Simulation summary

When a (100) film of VCo4Ga3 (about 8 Å thick ({110} on the underlying cubic axes)) is calculated with PBEsol, the a-axis length is 4.019 Å, the length of lattice vector b is 11.37 Å, the average nearest-neighbor distance is 2.369 Å and the thickness excluding van der Waals radii is 6.562 Å.
We ran r2SCAN on Ag replacing In (Ag(In)) (8-fold site) in Sr-Mg-In compound Sr₃Mg₂In₉ (C2/m) (1 in every 18 substituted) and found that its a-axis length is 15.30 Å, its length of lattice vector b is 10.64 Å, its c is 4.906 Å, its average nearest-neighbor distance at the 8-coordinate dopant site is 2.975 Å and its atomic volume change ΔΩ/Ω_0 is -1.858 %.
We ran r2SCAN on In replacing Sb (In(Sb)) in PSb₂Sc₆ (P6̄2m) (with 8.33% indium) and found that its a-axis length is 7.598 Å, its c is 3.889 Å, its average nearest-neighbor distance at the 9-coordinate dopant site is 3.039 Å and its atomic volume change ΔΩ/Ω_0 is 0.177 %.
We ran PBEsol on Zr replacing Gd (Zr(Gd)) in ClGdH₂O₂ (P2₁/m) (1 in every 4 substituted) and found that its a-axis length is 6.177 Å, its length of lattice vector b is 3.612 Å, its c is 6.487 Å, its average nearest-neighbor distance at the 6-coordinate dopant site is 2.227 Å and its atomic volume change ΔΩ/Ω_0 is -1.608 %.
We ran r2SCAN on Sb replacing Se (Sb(Se)) in ordered PbCdS₁.₅Se₀.₅ (R3̄m) (1 in every 4 substituted) and found that its a-axis length is 4.066 Å, its c is 40.26 Å, its average nearest-neighbor distance at the 6-coordinate dopant site is 3.050 Å and its atomic volume change ΔΩ/Ω_0 is 0.481 %.
Measurements on CuBi (Pmma) find a = 5.189, b = 4.231, c = 7.867 Å (orthorhombic, Co2InTb type, 100 K, Pmma setting, synchrotron powder XRD, on the paper's own axes). When the Cu-Bi compound CuBi (Pmma) is calculated with r2SCAN+D3(BJ), the a-axis length is 5.113 Å, the length of lattice vector b is 4.203 Å, the c is 7.982 Å, the density is 10.55 g cm⁻³, the average nearest-neighbor distance is 2.639 Å and the avg. interlayer spacing is 7.982 Å.
We ran r2SCAN on Br replacing S (Br(S)) (site 2 of 2) in strontium calcium sulfide (SrCa₅S₆) (C2/m) (1 in every 24 substituted) and found that its a-axis length is 7.055 Å, its length of lattice vector b is 12.22 Å, its c is 7.058 Å, its average nearest-neighbor distance at the 6-coordinate dopant site is 3.036 Å and its atomic volume change ΔΩ/Ω_0 is 0.222 %.
We ran PBEsol on the U-Fe-Ni-Al compound U₃Fe₂NiAl₃ (P6̄2m) (remark: doubtful) and found that its a-axis length is 6.544 Å and its c is 3.897 Å.
We ran r2SCAN on V12RuGe3 (Pmmm) and found that its a-axis length is 4.734 Å, its length of lattice vector b is 4.739 Å and its c is 9.463 Å.
We ran r2SCAN on Al replacing Si (Al(Si)) (site 2 of 5) in CGe₆Si₅ (Pm) (1 in every 10 substituted) and found that its a-axis length is 6.614 Å, its length of lattice vector b is 3.822 Å, its c is 9.436 Å, its average nearest-neighbor distance at the 4-coordinate dopant site is 2.419 Å and its atomic volume change ΔΩ/Ω_0 is 1.145 %.
We ran r2SCAN on cobalt aluminum fluoride (CoAl₂F₉) (P3̄m1) and found that its a-axis length is 5.180 Å and its c is 6.371 Å.
When Cu replacing Ge (Cu(Ge)) in D019 GeMn₃ (1 in every 6 substituted) is calculated with r2SCAN, the a-axis length is 5.475 Å, the c is 4.408 Å, the average nearest-neighbor distance at the 12-coordinate dopant site is 2.713 Å and the atomic volume change ΔΩ/Ω_0 is 1.720 %.
We ran r2SCAN on hafnium tungsten carbide (HfW₂C₂) (R3̄m) and found that its a-axis length is 3.093 Å and its c is 22.33 Å.
We ran r2SCAN on Mn replacing Mg (Mn(Mg)) (site 6 of 6) in Mg-Y-Cu compound Mg₄YCu (Cmmm) (1 in every 32 substituted) and found that its a-axis length is 13.40 Å, its length of lattice vector b is 20.06 Å, its c is 3.908 Å, its average nearest-neighbor distance at the 12-coordinate dopant site is 3.152 Å and its atomic volume change ΔΩ/Ω_0 is -0.614 %.
We ran HSE06 on Cl₆Fr₂Te (Fm3̄m) and found that its a-axis length is 10.88 Å, its density is 4.061 g cm⁻³, its average nearest-neighbor distance is 2.831 Å and its mean bond length at the Fr site for 12-fold coordination is 3.849 Å.
When Pd replacing Ir (Pd(Ir)) in Y-Ir-Ni-Al compound Y₂IrNiAl (Imm2) (with 16.7% palladium) is calculated with r2SCAN, the a-axis length is 4.148 Å, the length of lattice vector b is 8.498 Å, the c is 5.538 Å, the average nearest-neighbor distance at the 10-coordinate dopant site is 2.871 Å and the atomic volume change ΔΩ/Ω_0 is 0.378 %.
When francium gold selenide (FrAu₃Se₂) (P3̄m1) is calculated with r2SCAN, the a-axis length is 6.481 Å and the c is 5.333 Å.
When Cs replacing Rb (Cs(Rb)) in rubidium mercury tin telluride (Rb₂HgSnTe₄) (I4̄2m) (1 in every 8 substituted) is calculated with PBEsol, the a-axis length is 8.791 Å, the c is 7.386 Å, the average nearest-neighbor distance at the 10-coordinate dopant site is 3.756 Å and the atomic volume change ΔΩ/Ω_0 is 1.077 %.
We ran r2SCAN on Hg replacing Au (Hg(Au)) in Pd-Au compound PdAu (R3̄m) (1 in every 16 substituted) and found that its a-axis length is 2.868 Å, its c is 13.75 Å, its average nearest-neighbor distance at the 12-coordinate dopant site is 2.862 Å and its atomic volume change ΔΩ/Ω_0 is 0.521 %.
As measured, ZrTe2 (P-3m1) has a density of 6.38 g/cm³. When zirconium telluride (ZrTe₂) (C2/m) is calculated with r2SCAN, the a-axis length is 11.45 Å, the length of lattice vector b is 3.916 Å, the c is 8.538 Å, the density is 7.049 g cm⁻³, the average nearest-neighbor distance is 2.939 Å and the β (conventional cell) is 121.5 °.
We ran r2SCAN on Mo replacing Ta (Mo(Ta)) (site 3 of 3) in vanadium tantalum carbide (VTaC₂) (P3) (1 in every 9 substituted) and found that its a-axis length is 5.169 Å, its c is 5.797 Å, its average nearest-neighbor distance at the 6-coordinate dopant site is 2.200 Å and its atomic volume change ΔΩ/Ω_0 is -0.630 %.
When Ga replacing Mn (Ga(Mn)) in L21 AlCo₂Mn (1 in every 8 substituted) is calculated with r2SCAN, the a-axis length is 5.682 Å, the average nearest-neighbor distance at the 8-coordinate dopant site is 2.442 Å and the atomic volume change ΔΩ/Ω_0 is 1.101 %.
We ran r2SCAN on the V-Pd-Al compound VPd₉Al₂ (P4/mmm) and found that its a-axis length is 3.866 Å and its c is 11.58 Å.
We ran r2SCAN on In replacing Cd (In(Cd)) (site 4 of 5) in Cd₅MgS₂Te₄ (P1) (1 in every 10 substituted) and found that its a-axis length is 4.452 Å, its length of lattice vector b is 7.711 Å, its c is 11.97 Å, its average nearest-neighbor distance at the 4-coordinate dopant site is 2.869 Å and its atomic volume change ΔΩ/Ω_0 is 1.037 %.
We ran PBEsol on As replacing Se (As(Se)) (2-fold site) in a sheet of GaSbSe₂Te (1 in every 8 substituted) (remark: doubtful: the cells may differ in a second way, such as a distortion that only some of them made, so their differences needn't come from the stated change) and found that its a-axis length is 3.837 Å, its length of lattice vector b is 6.703 Å, its thickness excluding van der Waals radii is 8.430 Å and its ΔA_atom/A_atom is -5.431 %.
We ran r2SCAN on Cd replacing Mg (Cd(Mg)) in ordered MgIn₄.₅Ga₀.₅ (P4/mmm) (1 in every 4 substituted) and found that its a-axis length is 4.592 Å, its c is 13.90 Å, its average nearest-neighbor distance at the 12-coordinate dopant site is 3.263 Å and its atomic volume change ΔΩ/Ω_0 is 0.634 %.
We ran r2SCAN on Nb4WSi3 (I4/mcm) and found that its a-axis length is 9.947 Å, its c is 5.056 Å, its density is 8.495 g cm⁻³, its average nearest-neighbor distance is 2.606 Å and its shortest interatomic distance is 2.528 Å.
When Ge substituting for Mn in FrRbMnF5 (Pmmm) (1 in 4) is calculated with HSE06, the a-axis length is 4.197 Å, the length of lattice vector b is 6.175 Å, the c is 6.764 Å, the average nearest-neighbor distance at the 4-coordinate dopant site is 1.798 Å and the atomic volume change ΔΩ/Ω_0 is 1.752 %.
We ran PBEsol on AsI₆MnTl (P312) and found that its a-axis length is 7.312 Å, its c is 7.434 Å, its density is 5.285 g cm⁻³, its average nearest-neighbor distance is 2.901 Å and its shortest interatomic distance is 2.837 Å.
When Sb replacing S (Sb(S)) (site 1 of 4) in AsAuS₄ (P1̄) (1 in every 24 substituted) is calculated with r2SCAN+D3(BJ), the a-axis length is 5.759 Å, the length of lattice vector b is 6.948 Å, the c is 8.143 Å, the average nearest-neighbor distance at the 2-coordinate dopant site is 2.721 Å and the atomic volume change ΔΩ/Ω_0 is -1.707 %.
We ran r2SCAN on Hf replacing Ti (Hf(Ti)) (next to 8 Ti, 2 W and 4 Zn) in Ti-W-Zn compound Ti₅WZn₂ (I4/mmm) (1 in every 20 substituted) and found that its a-axis length is 4.510 Å, its c is 12.69 Å, its average nearest-neighbor distance at the 14-coordinate dopant site is 2.988 Å and its atomic volume change ΔΩ/Ω_0 is 1.018 %.
When gadolinium palladium germanide (GdPd₂Ge₂) (Fmmm) is calculated with PBEsol, the a-axis length is 5.973 Å, the length of lattice vector b is 5.962 Å, the c is 10.11 Å, the density is 9.509 g cm⁻³, the average nearest-neighbor distance is 2.608 Å and the mean bond length at the Ge site for 5-fold coordination is 2.474 Å.